| compound | space group | case | experiment | functional | V/N [Å³ per atom] |
|---|---|---|---|---|---|
| CaZrP2O8 | P-3m1, trigonal | - | - | HSE | 13.3 |
| Ta2Si | I4/mcm | +1.2% uniaxial strain along [100] | - | rSCAN | 16.1 |
| Na2InAlSe4 | I-4 | - | - | PET-OMAD-S (machine-learned potential) | 27.8 |
| ScCuSi | P63/mmc | -0.8% biaxial strain in the (0001) plane | - | r²SCAN | 15.8 |
| Zr6NiGa2 | P-62m | - | - | GGA-PBEsol | 19.3 |
| YNi3Cu2 | P6/mmm, hexagonal | - | - | SevenNet-l3i5 (machine-learned potential) | 14.1 |
| RbCdYCl6 | P312 | - | - | r²SCAN | 32.9 |
| Li3NbO4 | I4/mmm, tetragonal | biaxially strained by +1.5% in the (110) plane | unstrained Li3NbO4 (C2/m): volume 9.48 Å³/atom (300 K, diffraction) | HSE | 9.1 |
| Sn3Si5GeC3 | Cm, monoclinic | biaxially strained by +3% in the (001) plane | - | HSE | 19.0 |
| NaAlPH | P63mc | - | - | AM05 | 17.5 |
| NiW3B4 | Cm, monoclinic | - | - | r²SCAN | 10.0 |
| LaNi2B2C | I4/mmm, tetragonal | - | - | PET-OMat-S (machine-learned potential) | 11.7 |
| BaCu4Sb2 | Cmmm, orthorhombic | - | - | HSE | 21.6 |
| Y6AlGaN2 | Fm-3m, cubic | - | - | r2SCAN+SOC | 21.5 |
| Sr2IrPtCN | F222, orthorhombic | - | - | HISS | 19.1 |
| FrLi3S2 | P-3m1, trigonal | - | - | r2SCAN+SOC | 33.6 |
| NbVB2 | Pmc21 | - | - | r2SCAN+SOC | 10.3 |
| Nb4Co3Ir | I4/mmm, tetragonal | - | - | DFT-LDA | 13.9 |
| Ba2Sc2Si2O | I4/mmm, tetragonal | - | - | SevenNet-l3i5 (machine-learned potential) | 25.2 |
| Ni3In2Ge | P6/mmm | - | - | r²SCAN | 16.0 |
| Nb3Sc2Zn | P4/mmm, tetragonal | - | - | GGA-PBEsol | 18.2 |
| Cs2KMoBr6 | Fm-3m, cubic | - | - | r²SCAN | 37.1 |
| TaV2N3 | P31m, trigonal | - | - | PET-OMAD-S (machine-learned potential) | 11.2 |
| HfIn2 | P4/mmm, tetragonal | - | - | TM | 22.7 |
| Sr2MnSnO6 | I4/m, tetragonal | - | - | HSE | 12.0 |
| Pb2CdSnSe4 | R3m, rhombohedral | under uniaxial strain of -1.6% in the [0001] direction | - | HSE | 27.0 |
| HfSn2 | Cmcm | -1.5% biaxial strain in the (001) plane | - | GGA-PBEsol | 21.8 |
| Cs2InAs | Amm2 | - | - | PET-MAD-S 1.6 (machine-learned potential) | 42.8 |
| TaNbW2BC | P1 | - | - | SG4 | 13.2 |
| TaW3Mo4 | Pmmm | - | - | r²SCAN | 16.0 |
| Ta4CoSi | I422 | - | - | GGA-PBEsol | 15.5 |
| CrB-type VB | - | under uniaxial strain of -2.4% in the [010] direction | unstrained VB (Cmcm): volume 9.16 Å³/atom (295 K, diffraction) | LAK | 9.0 |